First-principles data

Within DFT (r2SCAN), Na4O8Pb3 (space group R-3m) is found to have a formation energy of -1.30 eV/atom. CaSb2O4 (space group P4/mmm) was studied in r2SCAN+rVV10, where its density equals 4.43 g/cm³, its energy above competing phases equals 95 meV/atom and its cohesive energy equals 4.73 eV/atom. MnNa6O4 (space group P63mc) was studied in PBEsol+DMFT at 600 K, paramagnetic, where its largest instantaneous local moment along one axis by DMFT equals 4.78 μB, its paramagnet's largest lasting local moment along one axis by DMFT equals 4.8 μB and its gap of the paramagnet by DMFT equals 2.3 eV. BaHgO2 (space group P6322) was studied in r2SCANh, where its calculated least direct gap equals 3.72 eV, its density equals 7.28 g/cm³ and its energy above competing phases equals 52 meV/atom. Within r2SCAN+rVV10, MgCdS2 (space group F-43m) is found to have a formation energy of -1.21 eV/atom. O7P2Th (space group R-3) was studied in r2SCAN+rVV10, where its density equals 3.58 g/cm³, its energy above competing phases equals 55 meV/atom and its cohesive energy equals 6.30 eV/atom. Experimentally, O7P2Th (α, cubic, Pa-3) has a density of 4.06 g/cm³ (powder). Within DFT (r2SCAN), HgSe4SnTl2 (space group I-42m) is found to have a magnetic moment of 0.00 μB/atom. Within hybrid DFT (HSE06), HfMo2O12Te2 (space group P-421c) is found to have a calculated least direct gap of 4.21 eV and a calculated band gap with spin-orbit coupling of 4.11 eV. MnO6Pb2Si (space group C2/c) was studied in r2SCAN+U, where its volume equals 13.9 Å³/atom. Within HSEsol, CuRb2S4Ta (space group Fddd) is found to have a calculated band gap of 3.40 eV. AuInSc (space group P-62m) was studied in DFT (r2SCAN), where its shear modulus equals 55 GPa and its Young's modulus equals 140 GPa. Within r2SCAN+rVV10, ReNCl4 (space group I4) is found to have a volume of 22.5 Å³/atom. Within the free ion's multiplets, BiO4Yb (space group P2/c) is found to have a free f ion's effective moment at 300 K of 4.5 μB. Li3ReO5 (space group P-1) was studied in DFT (PBE), where its volume equals 10.3 Å³/atom. Within a learned potential, which relaxed it where DFT didn't, Be2SZr2 (space group P-6m2) is found to have a volume, as a learned potential alone relaxes it of 14.98 Å³ per atom, a formation energy, as a learned potential alone relaxes it of -0.891 eV per atom and an energy above rivals, as a learned potential alone relaxes it of -15 meV per atom. Within r2SCAN+rVV10, N3Ta2 (space group P-3m1) is found to have a magnetic moment of 0.00 μB/atom. Within DFT (r2SCAN), AlMg2N5Si2 (space group Cm) (spin-paired calculation) is found to have a formation energy of -1.39 eV/atom. NbO4V (space group I41md) was studied in r2SCAN+U, where its density equals 5.19 g/cm³ and its energy above competing phases equals -37 meV/atom. Within r2SCAN+rVV10, CrS3V (space group R3c) is found to have a magnetic moment of 1.00 μB/atom. AuBi2Ni (space group P-3m1) was studied in DFT (r2SCAN), where its bulk modulus equals 89 GPa. AsCsPb (space group P3m1) was studied in r2SCAN+rVV10, where its bulk modulus equals 25 GPa. Within DFT (r2SCAN), B2FeW (space group Pnma) is found to have a density of 11.74 g/cm³, an energy above competing phases of 88 meV/atom, a cohesive energy of 6.50 eV/atom and a states at Fermi level of 0.38 per eV per atom. Within hybrid DFT (HSE06), CLi2O3 (space group P63/mcm) is found to have a calculated least direct gap of 6.32 eV. When CLi2O3 (C2/c) is measured, the optical gap is 7.5 eV (roughly, between 7.1 and 7.6 eV by the onset's assumed shape, at 295 K, by reflection electron energy loss spectroscopy). Mo6S3Te3Tl2 (space group P-6) was studied in DFT (r2SCAN), where its magnetic moment equals 0.00 μB/atom. Within r2SCAN linear response, Cl5MnRb2 (space group P4/mmm) is found to have a magnon bandwidth by linear response of 34 meV, a Curie-Weiss temperature by linear response of -237 K and a magnon speed by linear response of 25.3 km/s. AlB2CrO6 (space group R-3) was studied in r2SCAN+U, where its volume equals 8.3 Å³/atom. Within DFT (r2SCAN), Ni12P7Zn2 (space group P-6) is found to have a magnetic moment of 0.00 μB/atom. Within hybrid DFT (HSE06), F7InTh (space group Pmmm) is found to have a calculated least direct gap of 7.42 eV, a density of 5.16 g/cm³ and an energy above competing phases of 37 meV/atom. B4Fe4Y (space group P42/nmc) was studied in DFT (r2SCAN) (remark: the magnetic order is undecided), where its magnetic moment equals 0.04 μB/atom. Within DFT (r2SCAN), AcNi2Sn2 (space group P21/m) (no spin) is found to have a volume of 21.3 Å³/atom. Within DFT (r2SCAN), Ca2GaLi (space group Fm-3m) is found to have a density of 2.50 g/cm³, an energy above competing phases of -4 meV/atom, a cohesive energy of 2.46 eV/atom and a states at Fermi level of 0.54 per eV per atom. PdRb2Se6 (space group P42/m) was studied in hybrid DFT (HSE06), where its calculated band gap equals 1.49 eV.